Compound; Space group; Case; Theory; Remark; Result; expt.
Pd3Au3Ag; P63/m; (10-10) surface, 12.9 Å film; r²SCAN; -; work function φ 5.00 eV; -
RaCd2Sb2(11-20) surface; P-3m1; 12.0 Å slab; PET-MAD-S 1.6 (machine-learned potential); -; surface energy 0.48 J/m2; -
LiSrZnF6; P312; -; PET-MAD-S 1.6 (machine-learned potential); without LO-TO splitting; highest Γ-point phonon frequency 466 cm⁻¹; -
TaVO5; Pnma; -; DFT-LDA; doubtful: it includes the strain energy of another functional's geometry; E_form -2.93 eV/atom; -
Ga2Al3PAs4; R3m; neutral arsenic vacancy (V_As) (site 4 of 4), 70-site supercell, all Δμ = 0 relative to the elemental phases; WC; doubtful: it includes the strain energy of another functional's geometry; E_form 3.67 eV; -
Pt4TiPd3Si2Ge2; I4mm; -; GGA-PBEsol; -; "D(E) averaged from about 0.4 eV below to about 0.4 eV above EF 0.463 states/eV per atom; Pt2Pd2SiGe–Pt2Ti2SiGe mixing energy (P4mm endmembers as reference) 49.38 meV atom⁻¹"; -
La3Ir2PtSn3; P-62m; (10-10) surface, 13.0 Å film; GGA-PBEsol; -; surface energy 1.21 J/m2; -
Ca2MnSbO6; P21/m; -; r²SCAN; not the ground state; highest spin moment of any atom 3.481 μB; -
TiRhCu(110) surface; I4mm; 4.4 Å slab; HSE03; -; D(E) averaged from about 0.2 eV below to about 0.2 eV above EF 0.714 states/eV per atom; -
Co2NiGa3(10-10) surface; P-3m1; 10.5 Å slab; GGA-PBEsol; -; surface energy 1.79 J/m2; -
InFe3Ir4O14; R-3m; -; r²SCAN; "not the ground state; doubtful"; volume per atom 10.7 Å^3/atom; -
Au3GeSb; P-1; (010) surface, 6.2 Å film; GGA-PBEsol; -; D(E) averaged from about 0.2 eV below to about 0.2 eV above EF 0.408 states/eV per atom; -
Au4Ag3Bi; Pmma; lithium atom occupying a gold lattice site (Li_Au) (site 1 of 2), site fraction 1/16; HSE12s; -; D(E) averaged from about 0.4 eV below to about 0.4 eV above EF 0.235 states/eV per atom; -
MgHfZrZn(110) surface; P4mm; 8.7 Å slab; HISS+SOC; -; work function φ 3.76 eV; -
Ti2TaAlC2; P-3m1; Cd substituting for Al, 12.5% Cd; BEEF-vdW; -; D(E) averaged from about 0.4 eV below to about 0.4 eV above EF 0.357 states/eV per atom; -
Ca2SiGeO6; Fm-3m; -; MACE-MPA-0 (machine-learned potential); doubtful: the cell and its end members may not have kept one structure; CaSiO3–CaGeO3 mixing energy (Pm-3m endmembers as reference) 3.833 meV atom⁻¹; -
Zn5S2SeTe2; Cm; (010) surface, 4.0 Å film; HSE; -; ionization energy 6.36 eV; -
BiVO4; Pbcn; -; MACE-MPA-0 (machine-learned potential); -; volume per atom 13.7 Å^3/atom; volume 13.51 Å³/atom (diffraction)
Y3Ru3Ga8; C2/m; iron atom occupying a ruthenium lattice site (Fe_Ru) (4-fold site), site fraction 1/6; r²SCAN; -; "a 13.20 Å; lattice parameter b 9.549 Å; cell parameter along the c axis 4.170 Å; doped-site bond distance d_avg, averaged over the 4 nearest neighbours 2.601 Å; volume change per atom -1.042 %"; -
Pt5Cu3; R-3m; neutral copper vacancy (V_Cu), 32-site supercell; WC; -; D(E) averaged from about 0.4 eV below to about 0.4 eV above EF 0.817 states/eV per atom; -
Fe2Ir3Zn(101) surface; P4/mmm; 7.8 Å slab; GGA-PBEsol; -; work function φ 4.61 eV; -
Y3AsS2; P-3m1; -; SOGGA; doubtful: it includes the strain energy of another functional's geometry; E_form -1.94 eV/atom; -
Cu7Ge; Fm-3m; neutral germanium vacancy (V_Ge), Ge-rich limit, 32-atom supercell; r²SCAN; -; E_form 1.22 eV; -
SrPdNiSb2; P4/nmm; -; r²SCAN; -; D(E) averaged from about 0.4 eV below to about 0.4 eV above EF 0.526 states/eV per atom; -